Computed values

We ran r²SCAN on orthorhombic Al2TaHf [Cmmm] and found that its lowest optical phonon at the zone centre (negative if imaginary) is 75.09 cm⁻¹, its electron-phonon coupling constant λ is 0.562 and its electrons' mean free path at 300 K is 7.380 nm.

When monoclinic MgGe2HgTe4 [P2/m] (same cell size and shape as MgSn2HgTe4) is calculated with GGA-PBEsol, the lowest optical phonon at the zone centre (negative if imaginary) is -38.62 cm⁻¹.

We ran SevenNet-l3i5 (machine-learned potential) on rhombohedral TlLaSe2 [R-3m] (same cell size and shape as SmTlSe2) and found that its lowest optical phonon at the zone centre (negative if imaginary) is 44.02 cm⁻¹.

When Sc2SbBi [P63/mmc] (+1.5% biaxial strain in the (0001) plane, other dimensions held) is calculated with GGA-PBEsol, the lowest optical phonon at the zone centre (negative if imaginary) is 55.41 cm⁻¹.

When tetragonal ZnPt3V2 [P4/mmm] (ε_[001] = -0.75%, uniaxial) is calculated with r²SCAN, the lowest optical phonon at the zone centre (negative if imaginary) is 67.33 cm⁻¹.

When cubic CdScLaMg [F-43m] (ε_[100] = -1%, uniaxial) is calculated with HSE, the lowest optical phonon at the zone centre (negative if imaginary) is 97.04 cm⁻¹.

We ran GGA-PBEsol on tetragonal Ga4Ta4Sc3Hf [I4mm] (-4.5% uniaxial deformation along [100], cell otherwise fixed) and found that its lowest optical phonon at the zone centre (negative if imaginary) is 35.24 cm⁻¹.

We ran PET-OMAD-S (machine-learned potential) on Au3GaAlSb5 [R3m] and found that its lowest optical phonon at the zone centre (negative if imaginary) is 14.45 cm⁻¹.

When orthorhombic CdHgSe2 [Pmc2_1] is calculated with GGA-PBEsol, the lowest optical phonon at the zone centre (negative if imaginary) is 20.85 cm⁻¹.

When alpha-SrSiO3 is calculated with r²SCAN, the lowest optical phonon at the zone centre (negative if imaginary) is 89.43 cm⁻¹, the mean electronic relative permittivity is 2.635 and the long-wavelength refractive index (mean over directions) is 1.623. As measured, SrSiO3 (C2/c) has a refractive index of 1.634 (at 656 nm, greatest principal value, immersion method).

When tetragonal SnAl6ZnN8 [P-42m] is calculated with PET-OMat-S (machine-learned potential), the lowest optical phonon at the zone centre (negative if imaginary) is 147.2 cm⁻¹, the mean lattice thermal conductivity at 300 K is 49.14 W/(m K), the lattice thermal conductivity across the c axis at 300 K is 52.70 W/(m K), the lattice thermal conductivity along the c axis at 300 K is 42.02 W/(m K) and the mean lattice thermal conductivity at 300 K with a single isotope of each element is 52.96 W/(m K).

We ran SevenNet-l3i5 (machine-learned potential) on monoclinic K2RbCsI4 [P2/m] and found that its lowest optical phonon at the zone centre (negative if imaginary) is 17.04 cm⁻¹.